Compound & Symmetry & Case & Theory & Remark & Result & expt. \\
\hline
AlSbO$_3$ & R3m, #160 & - & r2SCAN & doubtful: two programs disagree under PBEsol & average lattice thermal conductivity at room temperature 12.70 W/m-K; κ$_{lat}$ ⊥ c at room temperature 13.00 W/m-K; lattice thermal conductivity κ$_L$ along c at room temperature 12.08 W/m-K; mean κ$_{lat}$ of the monoisotopic crystal at room temperature 12.76 W/m-K & - \\
hexagonal Sb2Te & P-3m1 & -0.75% biaxial strain in the (10-10) plane & vdW-DF-cx & - & cell volume per atom 31.4 Å³ per atom & - \\
InCuTe$_2$ & R3m, #160 & - & PBEsol & - & bulk modulus K 49 GPa & InCuTe2 (I-42d): bulk modulus 45 GPa (at room temperature) \\
Ge$_3$SiO$_8$ & C2/m, #12 & - & PBEsol & - & cell volume per atom 9.0 Å³ per atom & - \\